DFT results

Compound; Space group; Case; Functional; Result; measured
TlPbBr₃; I4/mcm; -; TASK; theoretical lowest direct band-gap energy E_dir 3.232 eV; -
C₃₀H₁₂O₄; P-1; at a pressure of 6 GPa; rVV10; theoretical lowest direct band-gap energy E_dir 1.150 eV; C30H12O4 (P-1): optical gap = 2.2 eV (film, UV-vis absorption onset)
Pb2SnO4; I4/mmm; -; DFT (PBEsol); theoretical lowest direct band-gap energy E_dir 2.134 eV; -
C₅H₄Br₂OS₂; C2/c; -; optB86b-vdW; theoretical lowest direct band-gap energy E_dir 2.492 eV; -
Bi3O4Cl; P4/mmm; -; DD-RSH-CAM; theoretical lowest direct band-gap energy E_dir 2.972 eV; -
CaBi₂ZrO₆; R3; at a pressure of 8 GPa; hybrid DFT (HSE06); "theoretical lowest direct band-gap energy E_dir 4.399 eV; median ħω of optical transitions 8.068 eV"; -
Ga₈B₄AsPSb₁₀; Cm; -; hybrid DFT (HSE06); theoretical lowest direct band-gap energy E_dir 0.170 eV; -
Al₄GaNP₄; Imm2; -1% [001] uniaxial strain; HSE06@PBE; theoretical lowest direct band-gap energy E_dir 1.446 eV; -
In₂Te₃; Cmc2₁; +1% equibiaxial strain in (001), other strain components zero; HSE06+D3; theoretical lowest direct band-gap energy E_dir 1.016 eV; unstrained In2Te3 (F-43m): smallest direct gap = 1.14 eV (298 K)
C6H2Cl2N2O; P212121; on the lattice of C6H2Br2N2O; TASK; theoretical lowest direct band-gap energy E_dir 2.530 eV; -
C₁₀H₁₈Br₂N₄S₂Sn; P-1; at a pressure of 1.5 GPa; HSE06+D3(BJ); theoretical lowest direct band-gap energy E_dir 4.580 eV; -
β-PbO; -; -1% [010] uniaxial strain; DD-RSH-CAM; "theoretical lowest direct band-gap energy E_dir 3.529 eV; median ħω of optical transitions 6.318 eV"; unstrained PbO (P4/nmm): smallest direct gap = 2.84 eV (300 K, optical absorption)
NaCaPbNbO₆; F-43m; -; hybrid DFT (HSE06); theoretical lowest direct band-gap energy E_dir 3.700 eV; -
SrSnZr2O6; R3; -; hybrid DFT (HSE06); "theoretical lowest direct band-gap energy E_dir 4.190 eV; hole effective mass m_h* harmonically averaged over directions 1.121 mₑ"; -
TiO₂-II; -; -; HSE03; theoretical lowest direct band-gap energy E_dir 3.927 eV; TiO2 (anatase, I41/amd): smallest direct gap = 3.98 eV (experiment quoted from earlier work)
Al8C2S7O; Cm; -0.75% biaxial strain in the (010) plane; DFT (LDA); theoretical lowest direct band-gap energy E_dir 1.998 eV; -